formula  space group  system  lab value  method  average volume per atom [Å³ per atom]
thorium nitride bromide  P4/nmm, #129  -  -  r2SCAN+SOC  22.6
InAlO3  R3c, #161  -  -  SevenNet-l3i5 (machine-learned potential)  10.6
CsSnCl2Br  P4/mmm, #123  -  -  PET-OMat-S (machine-learned potential)  37.5
MgCdSeS  Pc, #7  2/2 SL  -  revPBE  27.1
CoCu  P4/nmm, #129  2/2 SL  -  EAM (force field)  11.5
ordered In0.5Al0.5N  I-42d, #122  -  -  GGA-PBE  13.1
TiPtSiGe  Pm, #6  1/1 SL  -  optB88-vdW  16.5
WMoSeSTe2  P3m1, #156  1/1 SL  -  rev-vdW-DF2  22.0
FeCoPdNi  Pmmm, #47  -  -  GGA-PBEsol  11.8
NaAgAu2O2  Cmme, #67  2/2 SL  -  AM05  17.9
SiGeO4  Cmmm  1 + 1 superlattice  -  rigid-ion Morse (force field)  8.9
ordered Sn0.25Si0.375Ge0.375  Pm, #6  1/1 SL  -  GFN1-xTB (tight binding)  25.1
ScVAlAs  Pm, #6  -  -  GGA-PBEsol  16.3
rhombohedral BiAlO3  R3c, #161  -  -  r²SCAN  11.0
hafnium(IV) silicate  P21/c, #14  -  HfSiO4 (I41/amd): volume = 10.73 Å³/atom (diffraction)  GGA-PBE  10.3
Ti2TaNbSi2Ge2  Pmm2, #25  2/2 SL  -  PET-OMat-S (machine-learned potential)  16.1
Mg3P2  P-3m1  -  Mg3P2 (Pn-3m): volume = 20.75 Å³/atom (diffraction)  GGA-PBEsol  19.2
PdPtGeSi  Pm, #6  2/2 SL  -  PET-MAD-S 1.6 (machine-learned potential)  15.7
Sc4AlGaN6  Pmmm  1 + 1 superlattice  -  GGA-PBE  10.8
Sn  P63/mmc  -  Sn (I41/amd): volume = 27.06 Å³/atom (298 K, diffraction)  MACE-MPA-0 (machine-learned potential)  27.5
InGa3As2SbP  Pm, #6  2/2 SL  -  GGA-PBEsol  24.8
Lu2Au2SnGe  P3m1, #156  1/1 SL  -  rev-vdW-DF2  21.4
alpha-tin(II) oxide  -  -  volume = 17.46 Å³/atom (diffraction)  PBE+D3(BJ)  17.5
wurtzite AlSb  P63mc  -  AlSb (F-43m): volume = 28.86 Å³/atom (diffraction)  GGA-PBEsol  29.3